Calculated properties

GGA-PBEsol run on Al3Pt2 [P-3m1, #164] finished: enthalpy of formation = -1.00 eV per atom [experimental value: formation enthalpy = -0.9846 eV/atom (quoted from the de Boer and Pretorius compilations)]
PBEsol+D3 run on CsZnCl3 [Pm-3m] finished: wavenumber of the lowest-lying optical phonon at the Brillouin zone centre (negative if imaginary) = 58.10 1/cm